Computed values

With RPBE, we obtain for ZB indium phosphide (ε = +1.5% along [110], all other strain components zero) a calculated smallest direct gap of 0.528 eV. When unstrained InP (zincblende, F-43m) is measured, the band gap is 1.29 eV (300 K). With B3LYP, we obtain for trigonal InGa<sub>2</sub>As<sub>3</sub> (P3m1, #156) a calculated smallest direct gap of 0.808 eV. With LDA, we obtain for orthorhombic ordered GeS<sub>0.5</sub>Se<sub>0.5</sub> (Pmn2<sub>1</sub>, #31) a calculated smallest direct gap of 1.019 eV. Measurements on GeS0.5Se0.5 (alloy, Pnma) find a smallest direct gap of 1.38 eV (polarised absorption and photoreflectance). Calculations on monoclinic ordered Sc<sub>0.25</sub>Ga<sub>0.5</sub>Al<sub>0.25</sub>N (Pm, #6) with HSE03 yield a calculated smallest direct gap of 3.639 eV. With LDA, we obtain for cubic WO<sub>3</sub> (tungsten(VI) oxide) (Pm-3m, #221) a calculated smallest direct gap of 1.627 eV. When WO3 (P21/c) is measured, the smallest direct gap is 3.5 eV (direct optical gap, photoelectrochemical). Calculations on rhombohedral Y<sub>3</sub>GaN<sub>4</sub> (R-3m, #166) (at the lattice parameters of Y<sub>3</sub>ScN<sub>4</sub>) with B3LYP yield a calculated smallest direct gap of 2.804 eV. Calculations on tetragonal BaCa<sub>2</sub>PAs (P4mm, #99) ((100)-plane biaxial strain: +0.8%) with HSE06@PBE yield a calculated smallest direct gap of 2.448 eV. Calculations on tetragonal Ba<sub>2</sub>SrTi<sub>3</sub>O<sub>9</sub> (P4/mmm, #123) (ε = +1% along [001], all other strain components zero) with HSE06 yield a calculated smallest direct gap of 3.308 eV. With r²SCAN+D3(BJ)-ATM, we obtain for trigonal Pt<sub>3</sub>S<sub>2</sub>Se<sub>4</sub> (P3m1, #156) ((0001)-plane biaxial strain: +0.5%) (remark: doubtful: it relaxed to a cell whose proportions differ from the given one's by over 8%) a calculated smallest direct gap of 0.666 eV. With HSEsol, we obtain for orthorhombic ordered Pb<sub>2</sub>SnS<sub>2</sub>Te<sub>0.5</sub>Se<sub>0.5</sub> (Amm2, #38) a calculated smallest direct gap of 1.180 eV. With HSE06@PBE, we obtain for trigonal Cd<sub>3</sub>HgZn<sub>2</sub>Se<sub>6</sub> (P3m1, #156) ((0001) in-plane biaxial strain of +1.5%, no out-of-plane cell relaxation) a calculated smallest direct gap of 0.878 eV. Calculations on a nanosheet of BiCl<sub>3</sub> (bismuth chloride) (at the lattice parameters of YCl<sub>3</sub>) with HSE06 yield a calculated smallest direct gap of 4.479 eV. With rev-vdW-DF2, we obtain for rhombohedral GeSb<sub>2</sub>S<sub>2</sub>Te<sub>2</sub> (R3m, #160) (remark: doubtful: the gap is so narrow that the bands may be crossed or inverted) a calculated smallest direct gap of 0.256 eV. With LAK, we obtain for orthorhombic ordered Ta<sub>0.5</sub>Nb<sub>0.5</sub>N (Imm2, #44) a calculated smallest direct gap of 0.898 eV. Calculations on trigonal BaCd<sub>2</sub>P<sub>2</sub> (P-3m1, #164) (at the lattice parameters of BaCd<sub>2</sub>As<sub>2</sub>) with PBEsol yield a calculated smallest direct gap of 0.337 eV. When unstrained BaCd2P2 (P-3m1) is measured, the band gap is 1.51 eV (extrapolated with Varshni's formula, for 0 K, by photoluminescence). Calculations on tetragonal ordered K<sub>0.5</sub>Na<sub>0.5</sub>GaTe<sub>2</sub> (I422, #97) (+2% uniaxial strain parallel to [110]) with GW (G0W0@PBE) yield a calculated smallest direct gap of 1.475 eV.